First-principles data

* tetragonal magnesium tin antimonide MgSn2Sb2 [I41/amd]: r²SCAN+rVV10 total magnetic moment per atom 0.00 μB/atom
* tetragonal lithium nickel oxide (LiNiO2) [I41/amd]: r²SCAN+U formation energy -1.50 eV/atom; vs lab value: LiNiO2 (R-3m): formation enthalpy -593.2 kJ/mol (powder, 298 K, high-temperature oxide melt drop solution calorimetry)
* orthorhombic thorium iron boride ThFe2B2 [Fddd]: r2SCAN (remark: the magnetic order is undecided) max. atomic moment 0.39 μ_B, J_s 0.00 T, spin polarization ratio at the Fermi energy (absolute value) 0.00 %, energy advantage of parallel spin alignment over the best alternative arrangement -1 meV per magnetic atom
* Ba2ZrTiO6 [Fm-3m]: r2SCAN average volume per atom 13.7 Å^3/atom
* rhombohedral CaNdNi6 intermetallic [R3m]: r2SCAN (remark: 4f moments left out; the magnetic order is undecided) max. atomic moment 0.39 μ_B, J_s 0.15 T, spin polarization ratio at the Fermi energy (absolute value) 37 %, energy advantage of parallel spin alignment over the best alternative arrangement 1 meV per magnetic atom
* CaIr2O5 [Cmcm]: r2SCAN (remark: without spin-orbit coupling) theoretical energy band gap 0.28 eV
* IrVO3 [P-1]: r²SCAN+U formation energy -1.71 eV/atom
* orthorhombic Zr2AuIn2 intermetallic [Fdd2]: r2SCAN ρ 9.41 g/cm³, decomposition energy (negative if stable) 114 meV atom⁻¹, cohesive energy per atom 4.35 eV/atom, electronic DOS g(E_F) 0.64 per eV per atom
* cubic TiCr2In intermetallic [Fm-3m]: r2SCAN ρ 6.62 g/cm³, decomposition energy (negative if stable) 175 meV atom⁻¹, cohesive energy per atom 3.47 eV/atom, electronic DOS g(E_F) 1.31 per eV per atom
* rhombohedral hafnium tin oxide Hf2SnO5 [R3m]: r²SCAN+rVV10 average volume per atom 12.8 Å^3/atom
* tetragonal palladium telluride Pd8Te [I4/mmm]: r2SCAN total magnetic moment per atom 0.00 μB/atom
* orthorhombic molybdenum digermanide (MoGe2) [Pnma]: r2SCAN formation energy -0.14 eV/atom